Calculated properties

MoSSe (P6$_3$mc, hexagonal) | HSEsol | computed E$_g$^dir 2.120 eV
zinc-blende BP (F-43m, cubic) | PBEsol | one-third of the trace of the high-frequency dielectric tensor 9.336 | mean long-wavelength refractive index 3.055 | optical anisotropy Δn (n$_e$ − n$_o$) 0.000 [observed: electronic permittivity = 8.6 (zincblende), refractive index = 3.251 (at 500 nm, 298 K)]
ZrSi$_3$O$_8$ (P3, trigonal), at 1.5 GPa | PBEsol | mean atomic volume 17.5 Å³ per atom
tetragonal Cu$_2$S, +1% strain along the [110] axis, no transverse cell relaxation | PBEsol | E$_{strain}$ 0.698 meV atom⁻¹ | axial stress under uniaxial loading (tensile positive) 1.576 GPa
B$_2$NP (P3m1, trigonal), under biaxial strain of +2% in the (11-20) plane | GFN1-xTB (tight binding) | E$_{strain}$ 12.13 meV atom⁻¹ | half-trace of the in-plane stress tensor (compression negative) 10.34 GPa
LuNbSi2 (Pmc21) | PET-OMAD-S (machine-learned potential) (remark: without LO-TO splitting) | maximum zone-center phonon frequency (no LO-TO splitting) 417 cm^-1
cubic BaTiO$_3$ (Pm-3m, cubic), -4.5% equibiaxial strain in (110), other strain components zero | rigid-ion Morse (force field) | E$_{strain}$ 73.80 meV atom⁻¹ | half-trace of the in-plane stress tensor (compression negative) -22.90 GPa
LaLuO$_3$ (P-3m1, trigonal), at 6 GPa | PBE | a-axis lattice constant 3.743 angstrom | lattice constant c 11.51 angstrom | density 8.604 g cm⁻³ | mean nearest-neighbour distance 2.295 angstrom | minimum distance from La to its nearest neighbors 2.284 angstrom | longest La bond length in the first coordination shell 2.658 angstrom
CuPt-ordered InP$_{0.5}$As$_{0.5}$ (R3m, rhombohedral) | PBEsol | mean atomic volume 26.8 Å³ per atom
orthorhombic InS (Pnnm) | PBEsol | a-axis lattice constant 4.383 angstrom | unit cell dimension b 10.68 angstrom | lattice constant c 3.949 angstrom | density 5.279 g cm⁻³ | mean nearest-neighbour distance 2.516 angstrom | minimum distance from S to its nearest neighbors 2.516 angstrom [observed: a = 4.443, b = 10.642, c = 3.94 Å (diffraction, on the paper's own axes), density = 5.18 g/cm³]
YLuSi$_2$O$_7$ (C2, monoclinic) | PBEsol | mean atomic volume 12.7 Å³ per atom
Bi$_3$Sb (Cm, monoclinic), +1.5% [100] uniaxial strain | PBE | longest Sb bond length in the first coordination shell 3.036 angstrom